First-principles data

compound  symmetry  system  functional  remark  result  experiment
(10-10) SiSn surface  P63mc  11.1 Å film, hydrogen-capped  HSE06@PBE  -  calculated minimum direct energy gap 1.405 eV  -
(100) β-gallium oxide surface  -  18.2 Å film  PBE  -  EA 5.0 eV  electron affinity = 4 eV (single crystal, (100) face, photoemission spectroscopy)
manganese phosphorus trisulfide  -  isolated sheet  PBE  not the ground state  net spin moment 1.0 Bohr magnetons per atom  -
Co3Zn2O8  P63mc  -  r2SCAN  -  maximum local spin moment 0.682 μ_B  -
Sc3Al2N5  C2/m  neutral Al-on-Sc antisite defect (Al_Sc) (site 1 of 2), 30-atom cell  HSE03  -  calculated largest gap near EF 1.568 eV; calculated energy of the lowest unoccupied state relative to the highest occupied state 1.568 eV  -
Zn2SSe  R3m  -  PBEsol  -  calculated energy gap 1.4 eV  -
Ge3Sn3N8  R-3m  Al atom occupying a Sn lattice site (Al_Sn), 1 in 6  PBEsol  -  ΔE_sub -1.9 eV  -
(11-20) In2GaP3 surface  P3m1  8.1 Å film  optB88-vdW  -  EA 3.9 eV  -
In2AlSb3  I-4m2  neutral In vacancy defect (Vac_In), 30-atom cell, from the pure elements  PBE  doubtful: it includes the strain energy of another functional's geometry  defect formation enthalpy ΔHf 1.7 eV  -
Pb2STe  R-3m  Cl atom occupying a S lattice site (Cl_S), 1 in 7  PET-OMat-S (machine-learned potential)  -  ΔE_sub -0.8 eV  -
Si4GeC3  P-43m  -  PBE  -  VRH shear modulus G 107.7 GPa; Hill-averaged Young's modulus 261.5 GPa; formation energy referenced to the F-43m phases of SiGe and SiC 403.3 meV/atom; isotropic Poisson ratio (VRH) 0.214; Vickers hardness HV from an empirical formula 16.26 GPa; longitudinal sound velocity vl (polycrystalline) 9.111 km s⁻¹  -
SnGe  P63mc  -  LDA  -  cell volume per atom 28 Å³/atom  -
(110) B2 HfRu surface  Pm-3m  11.4 Å film  PBE  doubtful: it includes the strain energy of another functional's geometry  surface energy 2.3 J m⁻²  -
Na3AgGe2S6  P1  -  r2SCAN  -  formation enthalpy -0.8 eV/atom  -
BiSbTe3  R3m  isolated sheet, 1 layer  PBE0@PBE  -  calculated minimum direct energy gap 1.966 eV  -
Sc2Al  P63/mmc  -  PBEsol  -  cell volume per atom 21 Å³/atom  -
AuInTe2  R3m  -  PBE  -  density of states within about 0.2 eV of the Fermi energy 0.239 states/eV per atom; average electron speed at the Fermi level 3.957 10⁵ m/s  -
arsenic telluride  C2/m  -  PBE+D3(BJ)  -  formation enthalpy 0.0 eV/atom  formation enthalpy = -38 kJ/mol, or -0.0788 eV/atom
Co2Cu  I4/mmm  -  PBE  -  density of states within about 0.2 eV of the Fermi energy 0.979 states/eV per atom; average electron speed at the Fermi level 3.330 10⁵ m/s; spin polarization around the Fermi energy -64.13 %; maximum local spin moment 1.616 μ_B  -
(11-20) 3R-LaCuO2 surface  -  7.7 Å film  LDA  -  valence band maximum below the vacuum level 4.0 eV  -
rock-salt SnSe  Fm-3m  (110) surface, 10.5 Å film  PBE  doubtful: it includes the strain energy of another functional's geometry  surface energy 0.3 J m⁻²  -
GaSBr  -  As atom occupying a S lattice site (As_S) in a sheet, 12.5% As  PBEsol+D3(BJ)  -  calculated largest gap near EF 0.737 eV; calculated energy of the lowest unoccupied state relative to the highest occupied state 0.000 eV  -
HfTa2C3  P-3m1  neutral Ta-on-Hf antisite, 48-atom cell, from the pure elements  PBEsol  -  defect formation enthalpy ΔHf 0.9 eV  -
GaAl5As2P4  Pm  -  GFN1-xTB (tight binding)  -  VRH shear modulus G 35.32 GPa; Hill-averaged Young's modulus 90.53 GPa; Γ-point frequency of the computational cell's topmost phonon branch 418.7 cm^-1; formation energy referenced to the Pmm2 phases of GaAl5As6 and GaAl5P6 -26.48 meV/atom  -
(100) Si2CN4 surface  Aea2  11.0 Å film  PBEsol  -  EA 2.9 eV  -
ScGe2SbTe5  P3m1  neutral Sb vacancy defect (Vac_Sb), 36-atom cell  PBE+rVV10L  doubtful: the moment doesn't fit the electron count, so bands are partly filled on this k-mesh  calculated largest gap near EF 0.532 eV; calculated energy of the lowest unoccupied state relative to the highest occupied state 0.000 eV  -
ZrTa2Si6  C222  -  PBE  -  density of states within about 0.4 eV of the Fermi energy 0.256 states/eV per atom  -
6H-SiC  P63mc  N substituting for C (site 2 of 3), 1 in 24  PBEsol  -  calculated largest gap near EF 1.274 eV; calculated energy of the lowest unoccupied state relative to the highest occupied state 0.000 eV  undoped SiC (6H, P63mc): band gap = 3.0 eV (300 K)
(11-20) MgZn4S4Se surface  R3m  3.9 Å film  PBE  -  valence band maximum below the vacuum level 6.3 eV  -
Al3GaAs2N2  Fmm2  -  PBEsol  -  volumetric mass density 4.307 g/cm3; mean NN distance 2.088 Å; cell parameter a 6.998 Å; lattice parameter b 7.187 Å; cell parameter along the c axis 10.07 Å; average nearest-neighbor distance around Ga (CN = 2) 2.116 Å  -
Sc3In2N5  R-3m  neutral N vacancy (site 3 of 3), 30-atom cell, from the pure elements  PBEsol  doubtful: it includes the strain energy of another functional's geometry  defect formation enthalpy ΔHf 4.6 eV  -
tantalum ditelluride  P63mc  isolated sheet, 2 layers  LDA  -  vacuum work function 5.2 eV  -